r2SCAN meta-GGA predicts that tetragonal GaCd2LiTe4 (I-42m) (at 6 GPa) (remark: doubtful: two programs disagree under PBEsol) has a signed birefringence (nε − nω) of 0.042. PBEsol+D3(BJ) predicts that monoclinic Cd6Se4TeS (Cm) (remark: doubtful: it includes the strain energy of another functional's geometry) has a formation energy from the elements of -0.45 eV atom⁻¹. DFT (PBEsol) predicts that KLaZr2O6 (P4/mmm) has a formation energy from the elements of -3.28 eV atom⁻¹. PET-OMat-S+D3(BJ) (machine-learned potential) predicts that MgSc2SnN4 (I-42m) has an arithmetic mean of the Voigt and Reuss shear moduli of 48.17 GPa, a Hill Young's modulus EH of 128.8 GPa, a single-crystal elastic constant C11 of 166.5 GPa, a single-crystal elastic constant C12 of 113.7 GPa, a single-crystal elastic constant C13 of 111.3 GPa and a single-crystal elastic constant C33 of 175.2 GPa. HSE12s gives Ag2CdGeSe2Te2 (Fmm2) a calculated electronic band gap of 0.57 eV. DFT (PBEsol) predicts that orthorhombic ordered In0.5Al0.5P0.5As0.5 (Pmm2) has a lowest optical phonon frequency at Γ (imaginary shown as negative) of 76.16 cm⁻¹, a lattice thermal conductivity at 300 K, averaged over x, y and z of 24.37 W/m-K and a directionally averaged lattice thermal conductivity at 300 K without isotope scattering of 24.43 W/m-K. HSE06 hybrid DFT predicts that tetragonal PdPtCo2Si2 (P4mm) (uniaxial [110] strain of +2.25%) has an atomic volume of 12.5 Å³/atom. HSE06 hybrid DFT gives orthorhombic ZnIr3 (Pmmm) a density of electronic states g(E) within roughly 0.2 eV on either side of the Fermi level of 0.579 states/eV per atom, a mean Fermi speed of 4.822 10⁵ m/s, an arithmetic mean of the Voigt and Reuss shear moduli of 133.9 GPa, a Hill Young's modulus EH of 349.4 GPa, a VRH Poisson's ratio of 0.305 and a polycrystalline longitudinal sound velocity of 4.990 km/s. DFT (PBEsol) gives K4IClBr2 (I-4) (+0.75% biaxial strain in the (001) plane) a lowest optical phonon frequency at Γ (imaginary shown as negative) of 32.88 cm⁻¹, a mean clamped-ion dielectric constant of 2.125, a mean long-wavelength refractive index of 1.458 and a signed birefringence (nε − nω) of -0.004. Experiment gives unstrained ZnTe (cubic, F-43m) a static permittivity of 9.7 (298 K). DFT (PBEsol) predicts that ZnTe (F-43m) (+1.5% shear strain between [110] and [001]) (remark: doubtful) has a static εr of 11.5. Experiment gives unstrained GaP (F-43m) an electron mobility of 250 cm²/(V s) (300 K, handbook's upper value for pure samples). Experiment gives unstrained GaP (phase not stated) a hole mobility of 150 cm²/(V s) (298 K, intrinsic, nominal value). PBEsol on HSE06 bands with spin–orbit coupling gives wurtzite gallium phosphide ((10-10) biaxial strain, ε = +2.4%) an electron mobility averaged over all directions at 300 K of 261.5 cm²/(V s), a mean μe in the strained plane at 300 K of 359.7 cm²/(V s), a μe at 300 K (⊥ strained plane) of 65.11 cm²/(V s), a Tr(μh)/3 at T = 300 K of 382.5 cm²/(V s), an in-plane averaged hole mobility μh (strained plane, T = 300 K) of 180.9 cm²/(V s) and a hole drift mobility perpendicular to the plane of strain (T = 300 K) of 785.6 cm²/(V s). r2SCAN meta-GGA gives monoclinic ScK2SbTe3S (Pm) (uniaxial [001] strain of +1.2%) a unit-cell parameter a of 7.565 Å, a lattice constant b of 4.229 Å, a lattice constant c of 8.424 Å, a calculated density of 4.244 g/cm³, an average nearest-neighbor distance ⟨dNN⟩ of 2.959 Å and a distance from antimony to the closest atom in its first coordination shell of 2.899 Å. r2SCAN+D4 predicts that orthorhombic Bi2TeO6 (Ccce) (remark: without LO-TO splitting) has a maximum zone-center phonon frequency (no LO-TO splitting) of 774 cm⁻¹. HSE06 hybrid DFT predicts that tetragonal InZnHfSc (P4mm) (remark: doubtful: it includes the strain energy of another functional's geometry) has a formation energy from the elements of -0.30 eV atom⁻¹. DD-r2SCANH predicts that Mo3WO12 (Cm) (at 4 GPa) has a calculated electronic band gap of 2.80 eV. r2SCAN meta-GGA predicts that Pb5STe4 (R-3m) (remark: without LO-TO splitting) has a maximum zone-center phonon frequency (no LO-TO splitting) of 184 cm⁻¹.